DFT results

[PBEsol] Co1 Mn1 Sc1 Zr1 (space group P4mm): net spin moment = 0.15 Bohr magnetons per atom
[r²SCAN] WMoO6 (space group P4cc), -1.5% biaxial strain in the (001) plane: hole conductivity effective mass (directional harmonic mean) = 1.199 mₑ, E(ε) − E(0) = 4.155 meV atom⁻¹, ⟨σ∥⟩ (tension positive) = -3.064 GPa
[SevenNet-l3i5 (machine-learned potential)] Al1 In1 Mg1 O4 (space group R3m), -2.4% uniaxial strain along [0001]: atomic volume = 11.4 Å³ per atom
[PBEsol] C1 Ge7 Ti8 (space group F-43m): formation energy per atom = 0.37 eV per atom
[PBE] K2AgCoF6 (space group Fm-3m), -0.5% biaxial strain in the (001) plane (remark: doubtful: the cells may differ in a second way, such as a distortion that only some of them made, so their differences needn't come from the stated change): density of states within about 0.2 eV of the Fermi energy = 0.680 states/eV per atom, spin polarization near the Fermi level = -56.24 %, maximum local spin moment = 2.637 Bohr magnetons, E(ε) − E(0) = -5.568 meV atom⁻¹, ⟨σ∥⟩ (tension positive) = -0.406 GPa
[MACE-MPA-0 (machine-learned potential)] Ge1 S6 Zn4 (space group Cc): atomic volume = 21.0 Å³ per atom
[PET-MAD-S 1.6 (machine-learned potential)] wurtzite HgSe (space group P63mc) (remark: without LO-TO splitting): highest optical phonon frequency at Γ = 178 cm⁻¹; vs experiment: HgSe (F-43m): highest zone-centre phonon = 132 cm⁻¹ (far-infrared reflectivity)
[PBEsol] In2PAs (space group P-4m2): lowest zone-centre optic mode frequency (negative when imaginary) = 55.55 cm⁻¹
[PBEsol] D019 V3Sn (space group P63/mmc): formation energy per atom = -0.06 eV per atom; vs experiment: V3Sn (cubic, Pm-3n): formation enthalpy = -66.9 kJ/mol (298 K)
[PBE] Ag6InSn (space group P4/mmm), +2% biaxial strain in the (100) plane: atomic volume = 19.4 Å³ per atom
[PET-OMat-S (machine-learned potential)] Hf1 N2 Ru1 (space group P4/mmm): elastic stiffness c44 = 86.90 GPa, νH = 0.298, aggregate compressional wave velocity VP = 6.009 km s⁻¹, polycrystalline transverse sound velocity = 3.223 km s⁻¹, θD from elastic constants = 484.5 K
[MACE-MPA-0 (machine-learned potential)] SrVSb2 (space group I4/mmm), +1% biaxial strain in the (110) plane: E(ε) − E(0) = 1.521 meV atom⁻¹, ⟨σ∥⟩ (tension positive) = 0.859 GPa
[PET-OMat-S (machine-learned potential)] Hg2STe (space group P3m1), -2% uniaxial strain along [0001]: lowest zone-centre optic mode frequency (negative when imaginary) = 17.45 cm⁻¹
[SevenNet-0 (machine-learned potential)] TaVW2 (space group Pmmm): formation energy per atom = -0.16 eV per atom
[PBEsol] PbSn4S5 (space group I4/mmm), +0.8% biaxial strain in the (001) plane: out-of-plane strain ε⊥ for the (001) orientation = -0.163 %
[PET-MAD-S 1.6 (machine-learned potential)] Ge1 Ni2 (space group Pnma), -0.5% biaxial strain in the (100) plane: atomic volume = 11.5 Å³ per atom